Calculated properties

We ran r²SCAN+D4 on Zn2BeS3 in P3m1, no. 156 and found that its calculated largest spacing between adjacent energy levels near the Fermi level is 3.404 eV and its calculated gap between the highest occupied and lowest unoccupied levels is 3.404 eV.

We ran PBE on SnSi5C6 in P3m1, no. 156 and found that its calculated largest spacing between adjacent energy levels near the Fermi level is 0.800 eV and its calculated gap between the highest occupied and lowest unoccupied levels is 0.800 eV.

We ran HSE06@PBE on Al2PAs in R3m and found that its calculated largest spacing between adjacent energy levels near the Fermi level is 2.071 eV and its calculated gap between the highest occupied and lowest unoccupied levels is 2.071 eV.

When tetragonal ZrOS in P4/nmm, no. 129 is calculated with PBEsol, the calculated largest spacing between adjacent energy levels near the Fermi level is 0.698 eV and the calculated gap between the highest occupied and lowest unoccupied levels is 0.698 eV.

When Mo4SSe7 in P3m1 is calculated with PBE+D3(BJ), the calculated largest spacing between adjacent energy levels near the Fermi level is 0.614 eV and the calculated gap between the highest occupied and lowest unoccupied levels is 0.614 eV.

When Ba2HfZrO6 in P4/mmm is calculated with HSE06@PBE, the calculated largest spacing between adjacent energy levels near the Fermi level is 5.107 eV and the calculated gap between the highest occupied and lowest unoccupied levels is 5.107 eV.

When undoped SiO2 (quartz, P3121) is measured, the band gap is 9.0 eV (approximate). We ran PBE on the neutral Li interstitial (Li_i) in low quartz (SiO2) (supercell size: 27 atoms) and found that its calculated largest spacing between adjacent energy levels near the Fermi level is 5.456 eV and its calculated gap between the highest occupied and lowest unoccupied levels is 0.000 eV.

When ordered Ga0.5Al0.5As in R3m, no. 160 is calculated with HSE06, the calculated largest spacing between adjacent energy levels near the Fermi level is 1.903 eV and the calculated gap between the highest occupied and lowest unoccupied levels is 1.903 eV.

Measurements on Al0.5In0.5P (alloy, F-43m) find a smallest direct gap of 2.69 eV (film, 5 K). We ran r²SCAN0 on InAlP2 in I-4m2 and found that its calculated largest spacing between adjacent energy levels near the Fermi level is 2.819 eV and its calculated gap between the highest occupied and lowest unoccupied levels is 2.819 eV.

We ran PBEsol on an As-on-Se substitution (As_Se) in ordered ZnS0.75Se0.25 in Pmm2, no. 25 (substituted fraction x = 1/4) (remark: doubtful: the moment doesn't fit the electron count, so bands are partly filled on this k-mesh) and found that its calculated largest spacing between adjacent energy levels near the Fermi level is 1.250 eV and its calculated gap between the highest occupied and lowest unoccupied levels is 0.000 eV.

We ran r²SCAN on ordered Ge0.125Si0.875 in I-42m, no. 121 and found that its calculated largest spacing between adjacent energy levels near the Fermi level is 0.687 eV and its calculated gap between the highest occupied and lowest unoccupied levels is 0.687 eV.

Experimentally, SnO2 (tetragonal) has a band gap of 3.6 eV (bulk value). When SnO2 in P3_221, no. 154 is calculated with HSE06@PBE, the calculated largest spacing between adjacent energy levels near the Fermi level is 3.358 eV and the calculated gap between the highest occupied and lowest unoccupied levels is 3.358 eV.

When AlCl3 in C2/m, no. 12 ((001) biaxial strain, ε∥ = -1.5%) is calculated with PBEsol0, the calculated largest spacing between adjacent energy levels near the Fermi level is 7.228 eV and the calculated gap between the highest occupied and lowest unoccupied levels is 7.228 eV.

Experiment gives GeO2 (P3221) a band gap of 6.6 eV (hexagonal, quartz type). When α-quartz GeO2 is calculated with HSEsol, the calculated largest spacing between adjacent energy levels near the Fermi level is 5.022 eV and the calculated gap between the highest occupied and lowest unoccupied levels is 5.022 eV.

We ran HSE06 on an Ag-on-Zn substitution (Ag_Zn) (site 4 of 4) in ordered Mg0.375Zn0.625O in Cm, no. 8 (substituted fraction x = 1/10) and found that its calculated largest spacing between adjacent energy levels near the Fermi level is 1.555 eV, its calculated gap between the highest occupied and lowest unoccupied levels is 0.891 eV, its net magnetic moment of the simulation cell (spin only) is 1 Bohr magnetons and its maximum atom-resolved spin moment is 0.362 Bohr magnetons.

When an Ag-on-Pd substitution (Ag_Pd) in PdSeO4 in C2/c, no. 15 (x_Ag = 16.7%) is calculated with HSE06@PBE, the calculated largest spacing between adjacent energy levels near the Fermi level is 1.696 eV, the calculated gap between the highest occupied and lowest unoccupied levels is 1.415 eV, the net magnetic moment of the simulation cell (spin only) is 1 Bohr magnetons and the maximum atom-resolved spin moment is 0.398 Bohr magnetons.

When undoped MnLi2O3 (C2/m) is measured, the optical gap is 2.03 eV (roughly, at an unstated temperature, from the optical absorption edge). When a P-on-O substitution (P_O) (site 2 of 2) in layered MnLi2O3 (substituted fraction x = 1/18) is calculated with PBE0, the calculated largest spacing between adjacent energy levels near the Fermi level is 2.430 eV, the calculated gap between the highest occupied and lowest unoccupied levels is 2.430 eV, the net magnetic moment of the simulation cell (spin only) is 1 Bohr magnetons and the maximum atom-resolved spin moment is 3.069 Bohr magnetons.

We ran PBEsol on a Sb-on-Mg substitution (Sb_Mg) in ordered Mg0.5Zn0.5Se in P6_3mc, no. 186 (x_Sb = 25%) (remark: doubtful) and found that its calculated largest spacing between adjacent energy levels near the Fermi level is 0.229 eV.

In experiments on undoped SiC (4H, P63mc), the band gap is 3.3 eV. We ran mBJ on an In-on-Si substitution (In_Si) (site 2 of 2) in 4H-SiC (substituted fraction x = 1/16) and found that its calculated largest spacing between adjacent energy levels near the Fermi level is 2.331 eV and its calculated gap between the highest occupied and lowest unoccupied levels is 0.000 eV.

When a neutral vacancy on the Se sublattice (V_Se) in a sheet of ordered AlTe0.5Se0.5 (supercell size: 36 atoms) is calculated with HSE06@PBE, the calculated largest spacing between adjacent energy levels near the Fermi level is 1.551 eV and the calculated gap between the highest occupied and lowest unoccupied levels is 1.551 eV.

When Mg2Sn3O8 in P63mc is calculated with HSE06@PBE, the calculated largest spacing between adjacent energy levels near the Fermi level is 3.931 eV and the calculated gap between the highest occupied and lowest unoccupied levels is 3.931 eV.

We ran PBEsol0 on a neutral vacancy on the Zn sublattice (V_Zn) (site 3 of 5) in Zn5CdO6 in P3m1, no. 156 (supercell size: 36 atoms) (remark: doubtful: the moment doesn't fit the electron count, so bands are partly filled on this k-mesh) and found that its calculated largest spacing between adjacent energy levels near the Fermi level is 0.588 eV, its calculated gap between the highest occupied and lowest unoccupied levels is 0.000 eV, its net magnetic moment of the simulation cell (spin only) is 1 Bohr magnetons and its maximum atom-resolved spin moment is 0.412 Bohr magnetons.

When ordered Ge0.75Si0.25 in P1, no. 1 is calculated with GFN1-xTB (tight binding), the calculated largest spacing between adjacent energy levels near the Fermi level is 0.254 eV and the calculated gap between the highest occupied and lowest unoccupied levels is 0.254 eV.

When a neutral vacancy on the O sublattice (V_O) in TiPbBa2O6 in Fm-3m, no. 225 (supercell size: 30 atoms) is calculated with PBE, the calculated largest spacing between adjacent energy levels near the Fermi level is 0.801 eV and the calculated gap between the highest occupied and lowest unoccupied levels is 0.801 eV.

When a neutral Se vacancy (site 3 of 4) in WMo3Se8 in P-6m2 (36-atom cell) is calculated with HSE06@PBE, the calculated largest spacing between adjacent energy levels near the Fermi level is 0.804 eV and the calculated gap between the highest occupied and lowest unoccupied levels is 0.804 eV.

We ran r²SCAN0 on the neutral O interstitial (O_i) in Al5GaP6 in P1, no. 1 (supercell size: 48 atoms) and found that its calculated largest spacing between adjacent energy levels near the Fermi level is 3.387 eV and its calculated gap between the highest occupied and lowest unoccupied levels is 3.387 eV.

When WMoSSe3 in P3m1 is calculated with HSE06, the calculated largest spacing between adjacent energy levels near the Fermi level is 1.207 eV and the calculated gap between the highest occupied and lowest unoccupied levels is 1.207 eV.

When CsAg3S2 in C2/m is calculated with PBEsol, the calculated largest spacing between adjacent energy levels near the Fermi level is 0.383 eV and the calculated gap between the highest occupied and lowest unoccupied levels is 0.383 eV.

When MoWSTe3 in P3m1, no. 156 is calculated with optB88-vdW, the calculated largest spacing between adjacent energy levels near the Fermi level is 0.396 eV and the calculated gap between the highest occupied and lowest unoccupied levels is 0.396 eV.

When a two-dimensional (2D) nanosheet of ordered SnSe1.5S0.5 is calculated with r²SCAN, the calculated largest spacing between adjacent energy levels near the Fermi level is 1.052 eV and the calculated gap between the highest occupied and lowest unoccupied levels is 1.052 eV.

We ran HSE06@PBE on Ga4Al4P7As in P3m1 and found that its calculated largest spacing between adjacent energy levels near the Fermi level is 1.835 eV and its calculated gap between the highest occupied and lowest unoccupied levels is 1.835 eV.

We ran PBEsol on a N-on-C substitution (N_C) (site 3 of 10) in TiSiC2 in Cm, no. 8 (substituted fraction x = 1/20) and found that its calculated largest spacing between adjacent energy levels near the Fermi level is 1.037 eV and its calculated gap between the highest occupied and lowest unoccupied levels is 0.000 eV.